Computed values

Compound; Symmetry; System; Method; Volume [Å³ per atom]; experiment
C12H8O2S; C2/c; at 0.5 GPa; HSE06+D3; 10; C12H8O2S (C2/c) at ambient pressure: volume = 10.61 Å³/atom (173 K, diffraction)
SnPb4S2Te3; #107; ε_biax = -1.6% in the (001) plane; DFT-HSE06; 31; -
rhombohedral double perovskite NiLa2MnO6; -; -; DFT-HSE06; 12; -
Ge4Se3Te; #6; +1.6% axial strain in the [010] direction; optPBE-vdW; 27; -
Ca4CdSn2; #166; pressurized to 6 GPa; DFT-PBEsol; 26; -
MgAg2SnSe4; I-42m; +0.75% biaxial strain in the (110) plane; DFT-HSE06; 28; -
Zr3TaC2N2; R-3m; +2% biaxial strain in the (0001) plane; PET-OMat-S (machine-learned potential); 12; -
Ta3W13; Amm2; -1% uniaxial strain along [010]; PET-MAD-S 1.6 (machine-learned potential); 16; -
anti-Ruddlesden–Popper Ca4Bi2O; -; -; mBEEF; 27; -
TiSn4S8Se2; #12; -; r²SCAN+D3(BJ); 23; -
LiOsP2O6; #160; -; SevenNet-0 (machine-learned potential); 14; -
C10H8N6; #14; -; r²SCAN+D4; 10; volume = 10.30 Å³/atom (288 K, diffraction)